{"compound": "Mg2NiO3", "space_group": "P-3m1", "system": "neutral Mg vacancy, 54-atom cell", "method": "PBEsol+U", "calculated largest eigenvalue gap in the neighborhood of the Fermi level [eV]": 2.939, "calculated energy separation between the highest filled and lowest empty states [eV]": 0.000}
{"compound": "BeSrSbH", "space_group": "P3m1, No. 156", "method": "DSH", "calculated largest eigenvalue gap in the neighborhood of the Fermi level [eV]": 2.088, "calculated energy separation between the highest filled and lowest empty states [eV]": 2.088}
{"compound": "Ag3Cs3P2", "space_group": "R-3m, No. 166", "system": "Mg substitutional on Ag, 1 out of 12", "method": "PBEsol", "calculated largest eigenvalue gap in the neighborhood of the Fermi level [eV]": 1.314, "calculated energy separation between the highest filled and lowest empty states [eV]": 0.000}
{"compound": "PdCa2H4", "space_group": "I4/mmm, No. 139", "system": "Ag substitutional on Pd, 1 out of 5", "method": "HSE06", "calculated largest eigenvalue gap in the neighborhood of the Fermi level [eV]": 0.773, "calculated energy separation between the highest filled and lowest empty states [eV]": 0.000}
{"compound": "chalcopyrite AgAlSe2", "space_group": "I-42d", "system": "Re substituting for Al, 1 in 8", "method": "PBEsol", "calculated largest eigenvalue gap in the neighborhood of the Fermi level [eV]": 0.925, "calculated energy separation between the highest filled and lowest empty states [eV]": 0.000, "experiment": "undoped AgAlSe2 (I-42d): band gap = 2.55 eV"}
{"compound": "NiPtTi2Ge2", "space_group": "P-4m2, No. 115", "system": "Si substitutional on Ge, 1 out of 8", "method": "HISS", "calculated largest eigenvalue gap in the neighborhood of the Fermi level [eV]": 0.610, "calculated energy separation between the highest filled and lowest empty states [eV]": 0.610}
{"compound": "chalcopyrite zinc tin diarsenide", "system": "vanadium substitutional on Zn, 1 out of 8", "method": "CAM-B3LYP", "remark": "doubtful: the moment doesn't fit the electron count, so bands are partly filled on this k-mesh", "calculated largest eigenvalue gap in the neighborhood of the Fermi level [eV]": 1.509, "calculated energy separation between the highest filled and lowest empty states [eV]": 0.000, "total spin moment per cell [μ_B]": 2.75, "maximum spin magnetic moment on a single atom [μ_B]": 2.381, "experiment": "undoped ZnSnAs2 (I-42d): band gap = 0.73 eV"}
{"compound": "ordered AlP0.25As0.75", "space_group": "P-4m2, No. 115", "method": "r2SCAN+D3(BJ)-ATM", "calculated largest eigenvalue gap in the neighborhood of the Fermi level [eV]": 1.680, "calculated energy separation between the highest filled and lowest empty states [eV]": 1.680}
{"compound": "Sc7GaN8", "space_group": "C2/m", "method": "HISS", "calculated largest eigenvalue gap in the neighborhood of the Fermi level [eV]": 1.824, "calculated energy separation between the highest filled and lowest empty states [eV]": 1.824}
{"compound": "Bi2Se3O10", "space_group": "C2/c, No. 15", "system": "Sb substitutional on Bi, 1 out of 4", "method": "LAK", "calculated largest eigenvalue gap in the neighborhood of the Fermi level [eV]": 4.117, "calculated energy separation between the highest filled and lowest empty states [eV]": 4.117}
{"compound": "cadmium diarsenide", "space_group": "I4122, No. 98", "system": "Co substitutional on As, 1 out of 16", "method": "DSH", "calculated largest eigenvalue gap in the neighborhood of the Fermi level [eV]": 0.984, "calculated energy separation between the highest filled and lowest empty states [eV]": 0.984, "experiment": "undoped CdAs2 (I4122): band gap = 1.0 eV (298 K)"}
{"compound": "Cd2ZnSSe2", "space_group": "P3m1", "method": "DD-r2SCANH", "calculated largest eigenvalue gap in the neighborhood of the Fermi level [eV]": 2.196, "calculated energy separation between the highest filled and lowest empty states [eV]": 2.196}
{"compound": "YRbS2", "space_group": "R-3m, No. 166", "method": "r2SCAN", "calculated largest eigenvalue gap in the neighborhood of the Fermi level [eV]": 2.736, "calculated energy separation between the highest filled and lowest empty states [eV]": 2.736, "experiment": "YRbS2 (R-3m): band gap = 4.04 eV (doped, band edge in photoluminescence excitation)"}
{"compound": "copper(II) metasilicate", "space_group": "Pmma, No. 51", "method": "HSE06+D3(BJ)", "remark": "not the ground state; doubtful", "calculated largest eigenvalue gap in the neighborhood of the Fermi level [eV]": 3.865, "experiment": "CuSiO3 (dehydrated dioptase, R-3): band gap = 3.52 eV (powder, 300 K, UV-VIS reflectance)"}
{"compound": "B4PAsSb2", "space_group": "R3m, No. 160", "system": "Te substitutional on As, 1 out of 4", "method": "HSE06", "calculated largest eigenvalue gap in the neighborhood of the Fermi level [eV]": 1.044, "calculated energy separation between the highest filled and lowest empty states [eV]": 0.000}
{"compound": "Ta2ThO7", "space_group": "P-1, No. 2", "system": "neutral vacant O site (site 4 of 7), supercell of 40 atoms", "method": "HSE06", "remark": "doubtful", "calculated largest eigenvalue gap in the neighborhood of the Fermi level [eV]": 3.377, "total spin moment per cell [μ_B]": 0.500, "maximum spin magnetic moment on a single atom [μ_B]": 0.067}
{"compound": "Cd2MgTe3", "space_group": "Cm, No. 8", "system": "neutral vacant Te site (site 5 of 6), supercell of 36 atoms", "method": "DD-RSH-CAM", "calculated largest eigenvalue gap in the neighborhood of the Fermi level [eV]": 2.023, "calculated energy separation between the highest filled and lowest empty states [eV]": 2.023}
{"compound": "ilmenite-type lithium metaniobate", "system": "K substitutional on Li, 1 out of 8", "method": "r2SCAN+rVV10", "calculated largest eigenvalue gap in the neighborhood of the Fermi level [eV]": 4.383, "calculated energy separation between the highest filled and lowest empty states [eV]": 4.383, "experiment": "undoped LiNbO3 (R3c): band gap = 4.0 eV (approximate value)"}
{"compound": "Ga9TeSe5S3", "space_group": "P31m, No. 157", "system": "intermediate defect pair", "method": "HSE06+D3", "calculated largest eigenvalue gap in the neighborhood of the Fermi level [eV]": 1.761, "calculated energy separation between the highest filled and lowest empty states [eV]": 1.761}
{"compound": "Pt2S3Se", "system": "sheet", "method": "HISS", "calculated largest eigenvalue gap in the neighborhood of the Fermi level [eV]": 2.749, "calculated energy separation between the highest filled and lowest empty states [eV]": 2.749}
{"compound": "ordered Cs1.5K0.5AgSb", "space_group": "Pm, No. 6", "method": "HSE06", "calculated largest eigenvalue gap in the neighborhood of the Fermi level [eV]": 1.636, "calculated energy separation between the highest filled and lowest empty states [eV]": 1.636}
{"compound": "Al6As5Sb", "space_group": "R3, No. 146", "system": "neutral Sb-on-As antisite (site 2 of 3), supercell of 48 atoms", "method": "r2SCAN+D3(BJ)", "calculated largest eigenvalue gap in the neighborhood of the Fermi level [eV]": 1.821, "calculated energy separation between the highest filled and lowest empty states [eV]": 1.821}
{"compound": "K2NiF4-type distrontium titanate", "system": "Ru substitutional on Ti, 1 out of 5", "method": "r2SCAN+rVV10", "calculated largest eigenvalue gap in the neighborhood of the Fermi level [eV]": 0.906, "calculated energy separation between the highest filled and lowest empty states [eV]": 0.515, "experiment": "undoped Sr2TiO4 (I4/mmm): band gap = 3.52 eV (powder, 295 K, diffuse reflectance)"}
{"compound": "BaO6Cl2", "space_group": "Fdd2", "system": "S substituting for O (site 2 of 3), 1 in 24", "method": "DD-r2SCANH", "calculated largest eigenvalue gap in the neighborhood of the Fermi level [eV]": 7.043, "calculated energy separation between the highest filled and lowest empty states [eV]": 7.043}
{"compound": "SbAsTe3", "space_group": "Pnma, No. 62", "system": "Bi substitutional on Te (next to 1 As and 2 Sb), 1 out of 24", "method": "r2SCAN+D4", "calculated largest eigenvalue gap in the neighborhood of the Fermi level [eV]": 0.293, "calculated energy separation between the highest filled and lowest empty states [eV]": 0.000}
{"compound": "Mg2PN3", "space_group": "Cmc21", "system": "Se substituting for N (next to 2 P), 1 in 18", "method": "HSE06", "calculated largest eigenvalue gap in the neighborhood of the Fermi level [eV]": 2.887, "calculated energy separation between the highest filled and lowest empty states [eV]": 1.051, "total spin moment per cell [μ_B]": 1, "maximum spin magnetic moment on a single atom [μ_B]": 0.090, "experiment": "undoped Mg2PN3 (Cmc21): band gap = 5.3 eV (powder, N K-edge X-ray emission and absorption spectroscopy)"}
{"compound": "LaAcK2S4", "space_group": "P2/m, No. 10", "method": "r2SCAN+rVV10", "calculated largest eigenvalue gap in the neighborhood of the Fermi level [eV]": 3.023, "calculated energy separation between the highest filled and lowest empty states [eV]": 3.023}
{"compound": "Co2AsO4Cl", "space_group": "P21/m, No. 11", "system": "Ge substitutional on As, 1 out of 4", "method": "HISS", "remark": "doubtful", "calculated largest eigenvalue gap in the neighborhood of the Fermi level [eV]": 2.062}
{"compound": "Zn7S5SeTe", "space_group": "R3m, No. 160", "system": "neutral vacant S site (site 5 of 5), supercell of 42 atoms", "method": "r2SCAN", "calculated largest eigenvalue gap in the neighborhood of the Fermi level [eV]": 0.598, "calculated energy separation between the highest filled and lowest empty states [eV]": 0.598}
{"compound": "AlGaBAs3", "space_group": "Imm2, No. 44", "method": "PBEsol", "calculated largest eigenvalue gap in the neighborhood of the Fermi level [eV]": 0.594, "calculated energy separation between the highest filled and lowest empty states [eV]": 0.594}
{"compound": "ordered Sr0.75Ca0.25HfO3", "space_group": "Pm, No. 6", "system": "H substitutional on O (site 2 of 8), 1 out of 24", "method": "HSE06", "calculated largest eigenvalue gap in the neighborhood of the Fermi level [eV]": 5.795, "calculated energy separation between the highest filled and lowest empty states [eV]": 0.000}
{"compound": "ordered Mg0.125Cd0.25Zn0.625O", "space_group": "Pm, No. 6", "system": "neutral Cd-on-Zn antisite (site 5 of 5), supercell of 32 atoms", "method": "PBE0", "calculated largest eigenvalue gap in the neighborhood of the Fermi level [eV]": 2.462, "calculated energy separation between the highest filled and lowest empty states [eV]": 2.462}